Simulation summary

BEEF-vdW gives ordered Cd$_{0.8}$Hg$_{0.2}$S$_{0.6}$Te$_{0.4}$ [No. 160] a formation enthalpy of -0.4 eV per atom.
HSE06+D3(BJ) predicts that ordered In$_{0.25}$Ga$_{0.75}$SeI [No. 1] has a bulk modulus B$_0$ of 18 GPa.
SOGGA predicts that Ca$_2$AuBi [No. 225] has a mean atomic volume of 26 Å3/atom.
PET-OMAD-S (machine-learned potential) gives In$_4$BP$_4$As [No. 119] (pressure: 1 GPa) (remark: without LO-TO splitting) a highest optical phonon frequency at Γ of 553 cm⁻¹.
HISS gives ordered NbS$_{0.5}$Se$_{1.5}$ [No. 156] a density of states N(E) averaged over approximately E$_F$ ± 0.2 eV of 0.747 states/eV per atom.
HSE06+BSE predicts that ordered MgHf$_{0.5}$Ti$_{0.5}$O$_3$ [No. 146] (-0.75% [0001] uniaxial strain) has a binding energy E$_b$ of the lowest-energy direct exciton of 1.175 eV, an energy of the first bright exciton of 4.442 eV and a BSE refractive index at 589 nm of 2.185.
hybrid DFT (HSE06) predicts that NaZn$_2$AlTe$_4$ [No. 121] has a Debye temperature (elastic) of 184.8 K.
r²SCAN+SOC gives L12 MnNi$_3$ (-2% [001] uniaxial strain) a computed band gap E$_g$ of 0.0 eV. In the lab, unstrained MnNi3 (ordered fcc, Pm-3m) shows a band gap of 0 eV (metallic, no gap).
DD-RSH-CAM gives AlB$_4$N$_5$ [No. 82] (pressure: 2 GPa) a computed band gap E$_g$ of 6.1 eV.
HSE06+D3(BJ) predicts that BiSbSTe$_2$ [No. 12] has a formation enthalpy of -0.2 eV per atom.
DFT (r2SCAN) predicts that Na$_2$LiRhCl$_6$ [No. 146] has a mean atomic volume of 24 Å3/atom.
SOGGA gives ordered Cd$_{0.5}$Zn$_{1.5}$AuAg$_3$ [No. 12] a formation enthalpy of -0.1 eV per atom.
DFT-LDA gives CrMoNi$_8$ [No. 83] (remark: doubtful: it includes the strain energy of another functional's geometry) a formation enthalpy of -0.1 eV per atom.
PBEsol+DMFT gives YCrF$_6$ [No. 225] a maximum PM-phase persistent d-shell moment of 2.932 μ_B and a maximum instantaneous local moment of a d shell of 3.015 μ_B.
DFT (PBEsol) predicts that Ta$_2$Nb$_4$Mo$_5$W [No. 139] has a bulk modulus B$_0$ of 241 GPa.
DFT (PBEsol) gives ZnAu$_2$Al [No. 123] a Debye temperature (elastic) of 153.0 K.
HSE12s gives hcp cadmium metal [No. 194] a computed band gap E$_g$ of 0.0 eV. As measured, Cd (P63/mmc) has a band gap of 0 eV (a metal, no gap).
PET-OMat-S (machine-learned potential) predicts that Al$_3$P$_2$As [No. 119] has a bulk modulus B$_0$ of 77 GPa.
DFT (PBEsol) gives ordered MgGe$_{0.5}$Si$_{0.5}$N$_2$ [No. 82] a C$_{33}$ of 183.6 GPa, a C$_{44}$ of 149.8 GPa, a Poisson's ratio from the Hill-averaged bulk and shear moduli of 0.279, a longitudinal acoustic velocity (polycrystalline average) of 8.604 km s⁻¹, a polycrystalline transverse sound velocity of 4.767 km s⁻¹ and a Debye temperature (elastic) of 707.1 K.
rev-vdW-DF2 predicts that HfNi$_4$ [No. 87] has a mean atomic volume of 12 Å3/atom.
MACE-MPA-0 (machine-learned potential) gives CaMg$_5$Ge$_2$O$_2$ [No. 44] (remark: doubtful) an energy of mixing ΔE$_{mix}$ (reference states: Ca$_3$GeO and Mg$_3$GeO, both in space group Imma) of 24.24 meV per atom.
HSE12s gives CuCoP [No. 216] a computed band gap E$_g$ of 0.0 eV.
DFT (PBEsol) predicts that NiCuIn$_4$ [No. 123] (pressure: 6 GPa) has a mean atomic volume of 19 Å3/atom.
DFT (r2SCAN) gives Ga$_2$SiS [No. 122] a mean atomic volume of 22 Å3/atom.
hybrid DFT (HSE06) predicts that LiIrTe$_2$ [No. 166] has a C$_{13}$ of 23.95 GPa, a C$_{33}$ of 45.29 GPa, a C$_{44}$ of 10.30 GPa, a Poisson's ratio from the Hill-averaged bulk and shear moduli of 0.300, a longitudinal acoustic velocity (polycrystalline average) of 3.077 km s⁻¹ and a polycrystalline transverse sound velocity of 1.645 km s⁻¹.
DFT (PBEsol) gives Ta$_2$Ga$_5$Co [No. 21] (remark: doubtful: it relaxed to a cell whose proportions differ from the given one's by over 8%) a density of states N(E) averaged over approximately E$_F$ ± 0.4 eV of 0.618 states/eV per atom, a DOS spin polarization near E$_F$ of -16.81 %, a polycrystalline shear modulus in the Voigt-Reuss-Hill approximation of 74.15 GPa, a Young's modulus (Voigt–Reuss–Hill average) of 191.9 GPa, a highest Γ-point phonon frequency of the simulation cell of 264.0 cm⁻¹ and a highest spin magnetic moment among all atomic sites of 0.739 μ_B.
DFT (PBEsol) predicts that ordered ScP$_{0.25}$As$_{0.75}$ [No. 65] (+1.5% [010] uniaxial strain) has a mean atomic volume of 20 Å3/atom.
DFT (PBEsol) predicts that MoV$_2$TaC$_4$ [No. 25] has a mean atomic volume of 10 Å3/atom.
DFT (PBEsol) predicts that LaPtIn$_3$ [No. 107] has a mean atomic volume of 24 Å3/atom.
DFT (r2SCAN) predicts that ordered ZnAl$_{0.75}$Ga$_{0.25}$PO [No. 1] has a static dielectric constant ε$_0$ of 12.
hybrid DFT (HSE06) predicts that ZrBiSe [Immm] (on the lattice of ZrSbSe) has a density of states N(E) averaged over approximately E$_F$ ± 0.2 eV of 0.140 states/eV per atom.
DFT (PBEsol) gives wurtzite MgSe [P63mc] (+1% biaxial strain in the (0001) plane) an elastic strain energy of 1.156 meV per atom and an average in-plane normal stress (+ tensile, − compressive) of 0.702 GPa.